| crystal | space group | experiment | theory | remark | calculated energy gap [eV] |
|---|---|---|---|---|---|
| ScIrTe | F-43m | - | HSE06 | - | 0.2 |
| Fe1 Na1 Se2 | C2/c | - | r2SCAN+rVV10 | - | 1.1 |
| BaICl | Pnma | - | HSE06 | - | 4.7 |
| Cs1 P1 Si1 Te1 | Cc | - | DD-r2SCANH with spin-orbit coupling | - | 2.5 |
| Al1 Br4 Ga1 | I41/a | - | HSE06 | - | 4.4 |
| Be1 K2 Te2 | Ibam | - | HSE06 | - | 3.3 |
| F1 Hg1 | I4/mmm | - | HSE06+D3 | - | 2.4 |
| CaBr2 | Pnma | - | DD-r2SCANH with spin-orbit coupling | - | 6.6 |
| Li1 O2 Rb1 Sn1 | C2/m | - | HSE06 | - | 2.7 |
| Ti3Pt | Pm-3n | band gap 0 eV (A15, a metal, no gap) | r2SCAN | - | 0.0 |
| Bi1 Cs1 Hg1 | P-6m2 | - | HSE06 | - | 0.0 |
| Tl2TiS3 | Cmcm | - | r2SCAN+rVV10 | - | 1.0 |
| Ag1 Cs1 S1 | Cmcm | - | G0W0 with spin-orbit coupling | - | 3.5 |
| Ho1 Lu3 | Pm-3m | - | r2SCAN | 4f levels left out | 0.0 |
| Ba2BiPaO6 | P21/c | - | HSE06 | - | 4.1 |
| B1 Br2 H4 Tl3 | C222 | - | G0W0 with spin-orbit coupling | - | 3.0 |
| Ca2 Ga1 I1 Si1 | R3m | - | r2SCAN+rVV10 | - | 0.0 |
| C2 N7 Na5 | I4/mmm | - | DD-r2SCANH | - | 5.9 |
| CaMn2P2 | P-3m1 | - | HSE06+D3 | - | 0.9 |
| Au1 Cs2 Cu1 S4 | Amm2 | - | HSE06 | - | 1.7 |
| Br2 Cs1 H1 | I4/mcm | - | HSE06 | - | 5.8 |
| Au1 La1 Sb2 | P4/nmm | band gap 0 eV (a metal, no gap) | PBEsol | - | 0.0 |
| baddeleyite TiO2 | - | TiO2 (I41/amd): band gap 3.4 eV | HSE06 | - | 3.8 |
| Cd6 Ga7 Nb3 O24 | R-3c | - | HSE06 | - | 3.5 |